DFT results

We ran PBEsol on PbGe$_{2}$Te$_{3}$ (P$\bar{3}$m1) ((0001) plane strained biaxially by +1%, remaining dimensions unchanged) and found that its computed VBM–CBM gap is 0.50 eV. When In2Ga3AlN6 (Pm) (+1.5% biaxial strain in the (001) plane, other dimensions held) is calculated with HSE06@PBE, the computed VBM–CBM gap is 1.50 eV. When Mg3Ti2O7 (Cmc21) is calculated with HSEsol, the computed VBM–CBM gap is 4.42 eV. When NbVN$_{2}$ (Pmma) is calculated with rev-vdW-DF2, the computed VBM–CBM gap is 0.00 eV. We ran PBEsol on CaTi$_{2}$S$_{4}$ (I4$_{1}$/amd) and found that its computed VBM–CBM gap is 0.00 eV. When Co$_{3}$GeSnS$_{2}$ (R$\bar{3}$m) ((0001) in-plane biaxial strain of -1.5%) is calculated with HSEsol, the computed VBM–CBM gap is 0.00 eV. When Ag3Cu3Sn2 (P-6m2) (-1.2% uniaxial strain along [1-100]) is calculated with PBEsol, the computed VBM–CBM gap is 0.00 eV. We ran WC on 4H-SiC ((0001) in-plane biaxial strain of -0.75%) and found that its computed VBM–CBM gap is 2.09 eV. In the lab, unstrained SiC (4H, P63mc) shows a band gap of 3.26 eV (below 5 K). We ran PBEsol+D3(BJ) on In$_{3}$GaSe$_{2}$S$_{2}$ (R3m) and found that its computed VBM–CBM gap is 0.50 eV. We ran HSE06@PBE on Pb$_{4}$Sn$_{3}$Te$_{7}$ (C2/m) (+1% uniaxial deformation along [100]) and found that its computed VBM–CBM gap is 0.65 eV. We ran PBE0@PBE on ordered Ge$_{1.5}$Sn$_{1.5}$N$_{4}$ (R3) and found that its computed VBM–CBM gap is 2.08 eV. We ran PBE+D3(BJ) on Bi$_{2}$Te (P$\bar{3}$m1) (in the unit cell of Bi$_{2}$Se) and found that its computed VBM–CBM gap is 0.00 eV. We ran PBEsol on KCr$_{3}$O$_{8}$ (C2/m) (-2% uniaxial deformation along [001]) and found that its computed VBM–CBM gap is 0.27 eV. We ran LDA on Zr$_{2}$MoN$_{3}$ (P$\bar{3}$m1) ((0001) in-plane biaxial strain of +2%) and found that its computed VBM–CBM gap is 0.00 eV. When Y$_{2}$Sc$_{3}$N$_{5}$ (R$\bar{3}$m) ((0001) in-plane biaxial strain of +0.5%) is calculated with LDA, the computed VBM–CBM gap is 0.00 eV. We ran PBEsol on InGa2PSb2 (P3m1) and found that its computed VBM–CBM gap is 0.00 eV. We ran WC on ordered Sc$_{0.5}$In$_{0.5}$N (Pmn2$_{1}$) (+2.4% uniaxial deformation along [001]) and found that its computed VBM–CBM gap is 1.40 eV. We ran GW (G₀W₀@PBE) on RbBa$_{2}$PCl$_{2}$ (P$\bar{6}$m2) and found that its computed VBM–CBM gap is 2.23 eV. When tetragonal perovskite BaTiO$_{3}$ (at 2 GPa) is calculated with GW (G₀W₀@PBE), the computed VBM–CBM gap is 3.27 eV. As measured, BaTiO3 (tetragonal, P4mm) at ambient pressure has a band gap of 3.2 eV. We ran GW (G₀W₀@PBE) on rock-salt PbTe (Fm$\bar{3}$m) ((110) plane strained biaxially by -1.5%, remaining dimensions unchanged) and found that its computed VBM–CBM gap is 1.03 eV. Experimentally, unstrained PbTe (rock salt, Fm-3m) has a band gap of 0.32 eV (300 K, earlier experiment). We ran PBE0@PBE on Al$_{3}$AsSb$_{2}$ (Imm2) and found that its computed VBM–CBM gap is 2.34 eV. We ran r2SCAN on ordered Cd$_{0.5}$Zn$_{0.5}$S (Ima2) ((100) plane strained biaxially by -4.5%, remaining dimensions unchanged) and found that its computed VBM–CBM gap is 2.11 eV. When InTe (Fm$\bar{3}$m) (at 0.5 GPa) is calculated with WC, the computed VBM–CBM gap is 0.00 eV. Experiment gives InTe (I4/mcm) at ambient pressure a band gap of 0.22 eV (polycrystal, optical absorption). When VPtNi (Imm2) is calculated with rSCAN, the computed VBM–CBM gap is 0.00 eV. When Cs$_{2}$CuBiF$_{6}$ (P4/mmm) is calculated with PBEsol (remark: doubtful: the gap is so narrow that the bands may be crossed or inverted), the computed VBM–CBM gap is 0.12 eV. We ran LDA on CdSb-type ZnSb (+1% uniaxial deformation along [100]) and found that its computed VBM–CBM gap is 0.00 eV. When unstrained ZnSb (orthorhombic, Pbca) is measured, the band gap is 0.5 eV (indirect). When Sc$_{2}$GaN$_{3}$ (Immm) is calculated with PBE, the computed VBM–CBM gap is 0.87 eV. We ran r2SCAN on ordered In$_{0.5}$Ga$_{0.5}$P (Cm) (at 1.5 GPa) and found that its computed VBM–CBM gap is 1.68 eV. When In0.5Ga0.5P (phase not stated) at ambient pressure is measured, the band gap is 1.8 eV. When Cu2ZnSnO4 (P-3m1) (+1.5% biaxial strain in the (0001) plane) is calculated with AM05, the computed VBM–CBM gap is 0.00 eV. We ran HSE06 on tetradymite-type Sb$_{2}$SeTe$_{2}$ ((0001) plane strained biaxially by +1.6%, remaining dimensions unchanged) and found that its computed VBM–CBM gap is 0.00 eV. In experiments on unstrained Sb2SeTe2 (R-3m), the band gap is 0.34 eV (296 K, optical transmission). We ran PBEsol on VNb$_{2}$TaO$_{8}$ (Cmmm) and found that its computed VBM–CBM gap is 0.00 eV. When In$_{2}$GaAlO$_{6}$ (P$\bar{6}$m2) ((0001) in-plane biaxial strain of +2%) is calculated with WC, the computed VBM–CBM gap is 1.38 eV.